Calculated properties

- carbon (R3̄m, rhombohedral), uniaxial [112̄0] strain of -1%: rVV10 (remark: without LO-TO splitting) highest-frequency Γ mode without LO–TO splitting 1595 1/cm; vs experiment: unstrained C (diamond, Fd-3m): highest zone-centre phonon = 1332 cm⁻¹ (single crystal, T2g, Raman)
- ordered ZnGa₀.₅Al₁.₅O₄ (R3̄m, rhombohedral): SevenNet-0 (machine-learned potential) (remark: without LO-TO splitting) highest-frequency Γ mode without LO–TO splitting 710 1/cm
- phenacite-type germanium nitride: GGA-PBE (remark: without LO-TO splitting) highest-frequency Γ mode without LO–TO splitting 856 1/cm; vs experiment: Ge3N4 (Fd-3m): highest zone-centre phonon = 856 cm⁻¹ (powder, Raman spectroscopy)
- Cd3Zn5S8 (P3m1): PET-MAD-S 1.6 (machine-learned potential) (remark: without LO-TO splitting) highest-frequency Γ mode without LO–TO splitting 348 1/cm
- ordered AlAs₀.₅Sb₀.₅ (R3m, rhombohedral): PET-OMAD-S (machine-learned potential) (remark: without LO-TO splitting) highest-frequency Γ mode without LO–TO splitting 350 1/cm
- Mg2SnSiO6 (Cm): SevenNet-l3i5 (machine-learned potential) (remark: without LO-TO splitting) highest-frequency Γ mode without LO–TO splitting 920 1/cm
- NbTiO₄ (P4̄2₁m, tetragonal): MACE-MPA-0 (machine-learned potential) (remark: without LO-TO splitting) highest-frequency Γ mode without LO–TO splitting 580 1/cm
- Co4NiSi10 (Immm): MACE-MPA-0 (machine-learned potential) (remark: without LO-TO splitting) highest-frequency Γ mode without LO–TO splitting 368 1/cm
- Cd₂AsCl (P3m1, trigonal): GGA-PBE (remark: without LO-TO splitting) highest-frequency Γ mode without LO–TO splitting 196 1/cm
- ordered Na₀.₅Li₀.₅TaO₃ (R32, rhombohedral): SevenNet-l3i5 (machine-learned potential) (remark: without LO-TO splitting) highest-frequency Γ mode without LO–TO splitting 899 1/cm
- MoVTaO₈ (Cm, monoclinic): MACE-MPA-0 (machine-learned potential) (remark: without LO-TO splitting) highest-frequency Γ mode without LO–TO splitting 899 1/cm
- zirconium disulfide (P3̄m1, trigonal): PBE+D3(BJ) (remark: without LO-TO splitting) highest-frequency Γ mode without LO–TO splitting 324 1/cm; vs experiment: highest zone-centre phonon = 334 cm⁻¹ (1T trigonal, 300 K, micro-Raman spectroscopy)
- Sn3Ge5Se7Te (Pm): DFT-LDA (remark: without LO-TO splitting) highest-frequency Γ mode without LO–TO splitting 211 1/cm
- gamma-CuTi-type AgTi, uniaxial [100] strain of -1.5%: PET-MAD-S 1.6 (machine-learned potential) (remark: without LO-TO splitting) highest-frequency Γ mode without LO–TO splitting 303 1/cm
- Ga₂Th (P6/mmm, hexagonal), -0.75% equibiaxial strain in (0001): GGA-PBEsol (remark: without LO-TO splitting) highest-frequency Γ mode without LO–TO splitting 276 1/cm
- InLiCs₂Cl₄ (P4mm, tetragonal): PET-OMat-S (machine-learned potential) (remark: without LO-TO splitting) highest-frequency Γ mode without LO–TO splitting 335 1/cm
- ordered Cd₀.₅Hg₀.₅S (P4̄m2, tetragonal), +2% uniaxial deformation along [110], cell otherwise fixed: GGA-PBEsol (remark: without LO-TO splitting) highest-frequency Γ mode without LO–TO splitting 270 1/cm
- SnZnSe2 (R-3m): PET-MAD-S 1.6 (machine-learned potential) (remark: without LO-TO splitting) highest-frequency Γ mode without LO–TO splitting 162 1/cm
- niobium carbide (P6₃/mmc, hexagonal): MACE-MPA-0 (machine-learned potential) (remark: without LO-TO splitting) highest-frequency Γ mode without LO–TO splitting 506 1/cm
- cubic BaF2 (Fm-3m): GGA-PBEsol (remark: without LO-TO splitting) highest-frequency Γ mode without LO–TO splitting 242 1/cm; vs experiment: highest zone-centre phonon = 240.9 cm⁻¹ (fluorite, single crystal, 300 K, Raman spectroscopy)
- NbSSe, sheet, biaxially strained in plane by +1%: GGA-PBE (remark: without LO-TO splitting) highest-frequency Γ mode without LO–TO splitting 353 1/cm
- ordered Sn₀.₂₅Ge₀.₂₅Si₀.₅O₂ (Imm2, orthorhombic): SevenNet-l3i5 (machine-learned potential) (remark: without LO-TO splitting) highest-frequency Γ mode without LO–TO splitting 870 1/cm
- W₂Ta (I4/mmm, tetragonal): GGA-PBE (remark: without LO-TO splitting) highest-frequency Γ mode without LO–TO splitting 206 1/cm
- TiMgS₃ (Cm, monoclinic): MACE-MPA-0 (machine-learned potential) (remark: without LO-TO splitting) highest-frequency Γ mode without LO–TO splitting 417 1/cm
- B2 ScAl (Pm-3m), +3% biaxial strain in the (111) plane: PET-OMAD-S (machine-learned potential) (remark: without LO-TO splitting) highest-frequency Γ mode without LO–TO splitting 291 1/cm
- ordered Hf₀.₂₅Ti₀.₂₅Zr₀.₅O₂ (I4̄2m, tetragonal), +0.75% equibiaxial strain in (110): GGA-PBE (remark: without LO-TO splitting) highest-frequency Γ mode without LO–TO splitting 725 1/cm
- HfGeSiO₆ (P2, monoclinic): MACE-MPA-0 (machine-learned potential) (remark: without LO-TO splitting) highest-frequency Γ mode without LO–TO splitting 997 1/cm
- Hg₆S₃Te₂Se (P31m, trigonal): PET-OMAD-S (machine-learned potential) (remark: without LO-TO splitting) highest-frequency Γ mode without LO–TO splitting 245 1/cm
- 8H-silicon carbide (P6₃mc, hexagonal), +3% equibiaxial strain in (0001): GGA-PBEsol (remark: without LO-TO splitting) highest-frequency Γ mode without LO–TO splitting 916 1/cm; vs experiment: unstrained SiC (3C (zinc blende), F-43m): highest zone-centre phonon = 797.5 cm⁻¹ (292 K, FTIR reflectance)
- cubic barium stannate, uniaxial [110] strain of -1.5%: GGA-PBEsol (remark: without LO-TO splitting) highest-frequency Γ mode without LO–TO splitting 636 1/cm; vs experiment: BaSnO3 (cubic perovskite, Pm-3m): highest zone-centre phonon = 723 cm⁻¹ (single crystal, LO3 mode, flux-grown, far-IR spectroscopy)
- Ba2SrTi3O9 (Cmmm): MACE-MPA-0+D3(BJ) (machine-learned potential) (remark: without LO-TO splitting) highest-frequency Γ mode without LO–TO splitting 754 1/cm
- rock-salt InN (Fm-3m): DFT-LDA (remark: without LO-TO splitting) highest-frequency Γ mode without LO–TO splitting 286 1/cm; vs experiment: InN (F-43m): highest zone-centre phonon = 457 cm⁻¹ (film, Raman scattering)